Simulation summary

According to GGA-PBEsol, CsAlSi (P6$_{3}$/mmc, no. 194) (remark: doubtful: the gap is so narrow that the bands may be crossed or inverted) has a theoretical smallest direct gap of 0.112 eV. According to evGW0@r²SCAN, AgGaCl3Br (P1) has a theoretical smallest direct gap of 6.122 eV. At the LDA level, Ga$_{3}$P$_{2}$As (Pmn2$_{1}$, no. 31) shows a theoretical smallest direct gap of 1.190 eV. At the B1WC level, PbHgSe$_{2}$ (R3m, no. 160) shows a theoretical smallest direct gap of 1.436 eV. According to r²SCAN, Mg2Zn3S2Se3 (R3m) has a theoretical smallest direct gap of 2.256 eV. At the LDA level, Mg$_{2}$SeTe (P3m1, no. 156) (biaxially strained by -1% in the (0001) plane) shows a theoretical smallest direct gap of 1.673 eV. At the DD-RSH-CAM level, CsRbTlInO$_{4}$ (P2/m, no. 10) shows a theoretical smallest direct gap of 3.649 eV. According to r²SCAN+D4, BaSr4O5 (C2/m) has a theoretical smallest direct gap of 3.451 eV. At the HSEsol level, ZnS (P3m1) (+2% biaxial strain in the (11-20) plane) shows a theoretical smallest direct gap of 3.016 eV. As measured, unstrained ZnS (zincblende, F-43m) has a band gap of 3.54 eV (300 K, direct). According to DSH, pyrite iron disulphide (Pa-3, no. 205) (at 5 GPa) has a theoretical smallest direct gap of 2.751 eV. According to DD-r²SCANH, Mg$_{3}$BeN$_{2}$O (P4/mmm, no. 123) has a theoretical smallest direct gap of 3.376 eV. At the DD-RSH-CAM level, pyrite-type SiN$_{2}$ (uniaxial strain ∥ [110]: +1.5%) shows a theoretical smallest direct gap of 8.034 eV. At the GW (G₀W₀@HSE06) level, aluminum orthoarsenate (AlAsO$_{4}$) (Cmcm, no. 63) shows a theoretical smallest direct gap of 6.583 eV. At the rSCAN level, CaMg$_{2}$Bi$_{2}$ (P-3m1, no. 164) (biaxially strained by -1.5% in the (0001) plane) shows a theoretical smallest direct gap of 1.207 eV. At the r²SCAN+rVV10 level, 2H-MoTe2 (P63/mmc) (-2% biaxial strain in the (0001) plane) shows a theoretical smallest direct gap of 1.257 eV. In experiments on unstrained MoTe2 (P63/mmc), the smallest direct gap is 1.03 eV (room-temperature photoluminescence). According to GW (G₀W₀@HSE06), antimony(III) bromide (SbBr$_{3}$) (P-1, no. 2) has a theoretical smallest direct gap of 3.456 eV. According to PBEsol+D3, cubic perovskite cesium cadmium trichloride has a theoretical smallest direct gap of 2.329 eV. In experiments on CsCdCl3 (P63/mmc), the optical gap is 4.75 eV (optical absorption). According to r²SCAN+D3(BJ)-ATM, ScAlPAs (R3m) (+1% biaxial strain in the (11-20) plane, other dimensions held) has a theoretical smallest direct gap of 1.765 eV. At the HSE06 level, HfAuAl (F-43m, no. 216) shows a theoretical smallest direct gap of 1.136 eV. According to HSE06, ZrCoZnIn (F-43m, no. 216) has a theoretical smallest direct gap of 1.133 eV. At the MS-PBEl level, SrBi2O4 (C2/m) shows a theoretical smallest direct gap of 2.902 eV. At the r²SCAN level, GaB$_{3}$Sb$_{2}$As$_{2}$ (Cm, no. 8) (+2% axial strain along [010] at fixed cross-section) (remark: doubtful: the gap is so narrow that the bands may be crossed or inverted) shows a theoretical smallest direct gap of 0.238 eV. At the r²SCANh level, ScBiO$_{3}$ (R-3, no. 148) (at 2 GPa) shows a theoretical smallest direct gap of 3.398 eV. According to HISS, Sr$_{2}$Mg$_{3}$O$_{5}$ (Immm, no. 71) has a theoretical smallest direct gap of 4.229 eV. At the PBEsol0 level, Ag$_{2}$GaAlS$_{4}$ (I-4, no. 82) shows a theoretical smallest direct gap of 3.286 eV. According to HSE06, InAlSb$_{2}$ (P-4m2, no. 115) has a theoretical smallest direct gap of 1.166 eV. According to r²SCAN+rVV10+SOC, InGa6As5Sb2 (Imm2) (at 4.5 GPa) has a theoretical smallest direct gap of 0.467 eV. According to BLYP, orthorhombic ZnGeN2 (Pna21) has a theoretical smallest direct gap of 2.040 eV. Experimentally, it has a band gap of 3.4 eV (vapor-liquid-solid grown, photoluminescence). At the HSE06 level, AlSiCN (P3m1, no. 156) (biaxially strained by -1.2% in the (0001) plane) shows a theoretical smallest direct gap of 5.497 eV. At the MGGAC level, CuIrS2 (R-3m) shows a theoretical smallest direct gap of 2.002 eV. At the HSE06 level, gallium orthovanadate (GaVO$_{4}$) (P2/c, no. 13) (keeping the GaTaO$_{4}$ lattice) shows a theoretical smallest direct gap of 2.905 eV. At the RS-DDH level, beta-tellurium(VI) oxide shows a theoretical smallest direct gap of 3.267 eV.